DFT results

formula & symmetry & system & measured & functional & remark & result \\
\hline
CeHg & Pm$\bar{3}$m, cubic & (110)-oriented surface, t$_{film}$ = 8.0 Å & - & PBEsol & - & mean nearest-neighbour distance 3.196 angstrom; distance between the top and bottom atomic planes of the slab 5.223 angstrom; minimum atomic pair distance r$_{min}$ 3.178 angstrom \\
MoPtNi$_{2}$ & Pnma, orthorhombic & - & - & vdW-DF2 & - & electronic density of states near the Fermi level (within about 0.4 eV) 0.816 states/eV per atom \\
ytterbium nickel borocarbide & I4/mmm, tetragonal & (100)-oriented surface, t$_{film}$ = 6.9 Å & - & MACE-MPA-0 (machine-learned potential) & - & surface energy γ 1.8 J m-2 \\
ordered CdSnSe$_{1.5}$Te$_{0.5}$ & P4mm, tetragonal & - & - & HSE06 & - & calculated energy band gap 0.0 eV \\
Fe$_{3}$Al$_{2}$Si$_{3}$ & P$\bar{1}$, triclinic & Sn$_{\mathrm{Si}}$ center (11-fold site), 16.7% Sn-doped & undoped Fe3Al2Si3 (P-1): band gap = 0.18 eV (polycrystal, Arrhenius plot of resistivity) & DD-r²SCANH & - & calculated maximum bandgap in the neighbourhood of the Fermi energy 0.512 eV; calculated energy separation between the highest filled and lowest empty states 0.512 eV \\
LaRuSbO6 & P312 & - & - & r²SCAN+D3(BJ) & doubtful: the gap is so narrow that the bands may be crossed or inverted & calculated energy band gap 0.1 eV \\
ordered MgGeP$_{1.5}$Sb$_{0.5}$ & C2, monoclinic & - & - & HSE06 & - & enthalpy of formation -0.3 eV atom⁻¹ \\
NbSn$_{5}$ & Pmma, orthorhombic & Nb$_{\mathrm{Sn}}^{0}$ center (10-fold site), 24-atom supercell & - & r²SCAN & - & average displacement of first-nearest-neighbor atoms away from the defect site -0.200 angstrom; largest displacement magnitude among host-lattice atoms 0.329 angstrom \\
ordered Mg$_{0.4}$Zn$_{0.6}$S$_{0.8}$Se$_{0.2}$ & I$\bar{4}$m2, tetragonal & - & - & PBEsol & - & polycrystalline shear modulus in the Voigt-Reuss-Hill approximation 24.14 GPa; polycrystalline Young's modulus (Hill) 64.63 GPa; elastic stiffness constant C$_{11}$ 110.8 GPa; elastic stiffness constant C$_{12}$ 32.18 GPa; elastic stiffness constant C$_{13}$ 56.06 GPa \\
MgV4S8 & F-43m & - & - & r²SCAN & - & magnetization M 0.5 μ_B/atom \\
CaLaCuSe$_{2}$Te & Cmcm, orthorhombic & Cl$_{\mathrm{Te}}$ center, 1 of 6 replaced & - & r²SCAN & - & unit-cell edge length a 4.137 angstrom; b-axis lattice constant 13.74 angstrom; unit-cell parameter c 11.66 angstrom; ⟨d⟩ from the doped site to its 2 NNs 3.022 angstrom; atomic volume change ΔΩ/Ω$_{0}$ -1.165 % \\
LaBiO$_{2}$Se & P2$_{1}$/m, monoclinic & - & - & r²SCAN & - & cell volume per atom 21 Å3/atom \\
HfTa2MoC3 & R3m & (11-20) surface, 6.2 Å film & - & r²SCAN+SOC & - & electron work function 3.8 eV \\
Ta5W3 & R32 & - & - & revTPSS & - & electronic density of states near the Fermi level (within about 0.4 eV) 0.978 states/eV per atom \\
ordered Hf$_{0.5}$Zr$_{0.5}$Mo$_{2}$O$_{8}$ & C2/m, monoclinic & - & - & r²SCAN+D3(BJ) & - & cell volume per atom 14 Å3/atom \\
CaLaGaS$_{4}$ & P2$_{1}$/m, monoclinic & - & - & HSE06 & - & calculated energy band gap 2.4 eV \\
MoMnGaC & P$\bar{3}$m1, trigonal & (11$\bar{2}$0)-oriented surface, t$_{film}$ = 5.9 Å & - & PBEsol & - & electronic density of states near the Fermi level (within about 0.2 eV) 0.691 states/eV per atom; spin polarization near the Fermi level -5.85 %; largest atomic spin magnetic moment 2.358 μB \\
ZrCuGe & I4/mmm, tetragonal & Si$_{\mathrm{Ge}}$ center, 1 of 10 replaced & - & HSE06 & - & electronic density of states near the Fermi level (within about 0.4 eV) 0.248 states/eV per atom \\
Cd$_{2}$GeSe$_{4}$ & I$\bar{4}$2m, tetragonal & - & - & r²SCAN+rVV10 & doubtful: it includes the strain energy of another functional's geometry & enthalpy of formation -0.5 eV atom⁻¹ \\
D022 titanium trialuminide & I4/mmm, tetragonal & Cu$_{\mathrm{Al}}$ center (site 1 of 2), 1 of 27 replaced & - & r²SCAN & - & electronic density of states near the Fermi level (within about 0.4 eV) 0.494 states/eV per atom \\
WC-type niobium mononitride & P$\bar{6}$m2, hexagonal & Y$_{\mathrm{Nb}}$ center, 1 of 18 replaced & - & PBEsol & - & electronic density of states near the Fermi level (within about 0.4 eV) 0.264 states/eV per atom \\
TiTaW$_{2}$ & F$\bar{4}$3m, cubic & v$_{\mathrm{W}}^{0}$ center (next to 4 Ta and 4 W), 32-atom supercell & - & r²SCAN & - & average displacement of first-nearest-neighbor atoms away from the defect site -0.173 angstrom; largest displacement magnitude among host-lattice atoms 0.330 angstrom \\
TaFeGe & P6$_{3}$mc, hexagonal & (11$\bar{2}$0)-oriented surface, t$_{film}$ = 6.1 Å & - & PET-OMat-S (machine-learned potential) & - & surface energy γ 1.9 J m-2 \\
RuTlF6 & R-3m & (11-20) surface, 15.5 Å film & - & HSE06 & - & surface energy γ 0.1 J m-2 \\
Pt$_{2}$NiAg & - & thin (11$\bar{2}$0)-oriented layer, approximately 8 Å thick, with Au on the outermost Ag sites & - & HSE06 & - & magnetization M 0.5 μ_B/atom \\
Mg$_{3}$ZnAl$_{3}$ & P6$_{3}$/m, hexagonal & Sn$_{\mathrm{Al}}$ center, 1 of 12 replaced & - & r²SCAN+SOC & doubtful: it includes the strain energy of another functional's geometry & energy of substitution 0.4 eV \\
Y$_{3}$Rh$_{2}$Sn & P4/mmm, tetragonal & - & - & PET-OMAD-S (machine-learned potential) & - & elastic stiffness constant C$_{44}$ 35.76 GPa; polycrystalline Poisson's ratio ν (Hill average) 0.344; longitudinal sound velocity v$_{l}$ (polycrystalline) 4.062 km/s; shear sound speed (polycrystalline) 1.979 km/s; θ$_{D}$ from elastic constants 238.2 K \\
ordered YSc$_{0.5}$Al$_{0.5}$N$_{2}$ & C2/m, monoclinic & (010)-oriented surface, t$_{film}$ = 8.1 Å & - & PBEsol & - & ionization energy 3.1 eV \\
cubic tungstic oxide & - & Sn$_{\mathrm{W}}$ center, 1 of 8 replaced & - & r²SCAN & - & unit-cell edge length a 3.835 angstrom; ⟨d⟩ from the doped site to its 6 NNs 2.001 angstrom; atomic volume change ΔΩ/Ω$_{0}$ 2.159 % \\
HgP$_{2}$ & Cm, monoclinic & Sb$_{\mathrm{P}}$ center (site 2 of 2), 1 of 24 replaced & - & HSE06+D3(BJ) & - & energy of substitution 0.5 eV \\
half-Heusler TiPtGe & F$\bar{4}$3m, cubic & Sc$_{\mathrm{Ge}}$ center, 1 of 8 replaced & - & PBEsol & - & M$_{tot}$ per cell 0.998 μB; largest atomic spin magnetic moment 0.267 μB \\
Ag$_{3}$Sn$_{4}$ & C2/m, monoclinic & (001)-oriented surface, t$_{film}$ = 11.1 Å & - & r²SCAN+SOC & - & electronic density of states near the Fermi level (within about 0.2 eV) 0.339 states/eV per atom \\